DFT-PBEsol gives In3GaAl4Sb3As5 in Pm an atomic volume of 27.1 A^3/atom.

MACE-MPA-0 (machine-learned potential) gives CsRb3C4O4 in Amm2 an atomic volume of 20.5 A^3/atom.

DFT-r2SCAN predicts that LaInO3 in P63/mmc has an atomic volume of 15.7 A^3/atom. In experiments on LaInO3 (Pnma), the volume is 13.97 Å³/atom (295 K, diffraction).

DFT-r2SCAN gives Co2BiO6 in P-31m an atomic volume of 10.5 A^3/atom.

rigid-ion Morse (force field) gives SrZnO2 in P3121 an atomic volume of 15.5 A^3/atom. Experimentally, SrZnO2 (Pnma) has a volume of 13.90 Å³/atom (diffraction).

EAM (force field) predicts that Fe3Pd5 in P4/mmm has an atomic volume of 13.7 A^3/atom.

DFT-r2SCAN gives CdZn2Se3 in Cc an atomic volume of 24.6 A^3/atom.

DFT-PBEsol gives CsAuTeSe2 in C2/c an atomic volume of 31.8 A^3/atom.

DFT-r2SCAN predicts that LaGa2Ge2 in P-3m1 has an atomic volume of 22.8 A^3/atom.

MACE-MPA-0+D3(BJ) (machine-learned potential) predicts that SbSeCl in P21/m has an atomic volume of 28.4 A^3/atom.

DFT-r2SCAN gives D023 MgAg3 an atomic volume of 17.4 A^3/atom. When MgAg3 (Pm-3m) is measured, the volume is 17.34 Å³/atom (diffraction).

DFT-r2SCAN gives Cs2BaCd2O4 in C2/m an atomic volume of 22.6 A^3/atom.

DFT-r2SCAN predicts that Rb3RhCl5F in Cm has an atomic volume of 32.4 A^3/atom.

DFT-PBEsol gives Ti4Pt5Zn in P4/mmm an atomic volume of 14.8 A^3/atom.

PET-MAD-S 1.6 (machine-learned potential) gives Al3AsSb2 in P63mc an atomic volume of 27.3 A^3/atom.

DFT-r2SCAN predicts that Sc4AgCu2Ga in R-3m has an atomic volume of 18.2 A^3/atom.

DFT-r2SCAN predicts that Ca6Ir6AlGa2 in Immm has an atomic volume of 20.5 A^3/atom.

DFT-r2SCAN predicts that RbCrSe2 in R-3m has an atomic volume of 24.8 A^3/atom.

DFT-r2SCAN predicts that NiZn13 in C2/m has an atomic volume of 13.8 A^3/atom.

DFT-r2SCAN predicts that MgSc4PtCu2 in R-3m has an atomic volume of 18.5 A^3/atom.

DFT-r2SCAN gives Ag2Se in Pnma an atomic volume of 20.4 A^3/atom. Experiment gives Ag2Se (P212121) a volume of 19.86 Å³/atom (290 K, diffraction).

DFT-r2SCAN gives MgHfZn in P4/nmm an atomic volume of 19.2 A^3/atom.

DFT-r2SCAN gives HfZr3N4O2 in Amm2 an atomic volume of 17.7 A^3/atom.

PET-MAD-S 1.6 (machine-learned potential) gives Pb4Cd2Te3Se3 in C2 an atomic volume of 30.7 A^3/atom.

r²SCAN+D3(BJ)-ATM gives Ti5In4Ga in P4/mmm an atomic volume of 18.0 A^3/atom.

PET-MAD-S 1.6 (machine-learned potential) predicts that Y2Pt2In in P4/mbm has an atomic volume of 22.1 A^3/atom.

DFT-r2SCAN gives ZrCoBi in F-43m an atomic volume of 19.7 A^3/atom.

DFT-PBEsol predicts that Ca3Au6Si5Ge in Fmm2 has an atomic volume of 18.9 A^3/atom.

r²SCAN+D3(BJ)-ATM predicts that Y3CuZn2 in P4/mmm has an atomic volume of 21.7 A^3/atom.

DFT-r2SCAN gives Zr4MoC4 in I4/m an atomic volume of 13.7 A^3/atom.

DFT-r2SCAN predicts that Pd4BiAs3 in Imm2 has an atomic volume of 18.5 A^3/atom.

DFT-PBEsol gives Rh4Co in R-3m an atomic volume of 13.0 A^3/atom.